At the DFT-PBEsol level, Cs3KH4 (Pm-3m) shows an atomic volume of 29.1 Å³/atom.
At the DFT-PBE level, alpha-GeTe (at a pressure of 3 GPa) shows an atomic volume of 26.6 Å³/atom. When GeTe (Fm-3m) at ambient pressure is measured, the volume is 26.81 Å³/atom (diffraction).
At the PET-OMAD-S (machine-learned potential) level, Zn2TeSe (P-4m2) shows an atomic volume of 25.1 Å³/atom.
According to Stillinger-Weber (force field), zincblende ZnSe (+2.4% biaxial strain parallel to (001)) has an atomic volume of 23.3 Å³/atom. When unstrained ZnSe (F-43m) is measured, the volume is 22.76 Å³/atom (diffraction).